Simulation summary

* Cu2 K2 Se1 Te1 (P-6m2): r²SCAN calculated smallest direct gap 0.192 eV
* N6 P1 Ta1 Zn4 (Cm): WC calculated smallest direct gap 2.661 eV
* Ba3 S4 Sn1 (Pmm2), at 2 GPa: HSE calculated smallest direct gap 1.232 eV
* Hf1 I6 Na2 (R-3): HSE06+D3 calculated smallest direct gap 3.212 eV
* Be2Cd3STe4 (Imm2): GGA-PBEsol calculated smallest direct gap 0.991 eV
* Al1 As1 In3 N2 P1 (P1), -2% uniaxial strain along [001]: M08-SO calculated smallest direct gap 2.982 eV
* Cd4Zn2STe5 (P3m1): HSE calculated smallest direct gap 1.039 eV
* α-molybdenum ditelluride, +1% uniaxial strain along [11-20], other dimensions held: TASK calculated smallest direct gap 1.091 eV [experiment: unstrained MoTe2 (P63/mmc): smallest direct gap = 1.06 eV (spectroscopic ellipsometry)]
* Al3 In1 Sb4 (P-43m): HSE calculated smallest direct gap 1.560 eV
* InBr2I (P-1), at 2 GPa: HSE06+D3(BJ) calculated smallest direct gap 3.150 eV
* Ge1 Pt1 Zr1 (F-43m), at 4.5 GPa: DD-r2SCANH calculated smallest direct gap 2.468 eV
* SrMg2As2 (P-3m1), +1.5% uniaxial strain along [0001]: GW (G0W0@PBEsol) calculated smallest direct gap 2.325 eV